Simulation summary

1. InCo4Ge3 in R3: DFT-r2SCAN energy of formation 0.06 eV per atom
2. AgSbTe2 (silver antimony telluride) in R3m: r2SCAN+rVV10 density 6.40 g/cm³, energy above competing phases 66 meV/atom, cohesive energy 2.79 eV/atom [experimental value: AgSbTe2 (Fm-3m): density 7.12 g/cm³ (X-ray density)]
3. hexagonal hafnium diboride: DFT-r2SCAN shear modulus 252 GPa, Young's modulus 570 GPa [experimental value: shear modulus 223 GPa (ceramic), Young's modulus 500 GPa (polycrystal)]
4. rocksalt tantalum monocarbide in Fm-3m: DFT-r2SCAN net moment 0.00 μB per atom
5. KSbTe in P21/m: r2SCAN+rVV10 density 4.23 g/cm³, energy above competing phases 72 meV/atom, cohesive energy 2.73 eV/atom, states at Fermi level 0.02 per eV per atom
6. TlGeTe2 in P21/c, temperature: 300: r2SCAN+rVV10 share of the heat-carrying phonons' scattering that is by four-phonon collisions at 300 K by the Boltzmann equation in r2SCAN 23.7 %, free path beyond which half of the heat is carried at 300 K by the Boltzmann equation in r2SCAN 8.0 nm
7. CrMg3Li6Ge2O12 in P1: r2SCAN+U calculated band gap 2.50 eV
8. Sc2Os3Al in P63/mmc: linear response in r2SCAN electron-phonon coupling λ in r2SCAN 1.04
9. Al2GaP3 in Amm2: DFT-r2SCAN calculated band gap 1.80 eV
10. Cd4Sr4Na12GeTe12 in I23: DFT-r2SCAN net moment 0.00 μB per atom
11. Bi3Sb6Te in R3m: r2SCAN+rVV10 spin polarisation of the current, negative for the minority spin 0.00 %, root-mean-square Fermi velocity 8.00 10⁵ m/s, lowest plasma frequency of any direction 3.51 eV, resistivity times mean free path 19.4 10⁻¹⁶ Ω m², resistivity times mean free path, along the best axis 16.3 10⁻¹⁶ Ω m², resistivity times mean free path, along the worst axis 31.5 10⁻¹⁶ Ω m²
12. Al3YN4 in P63mc: DFT-r2SCAN static permittivity 10.4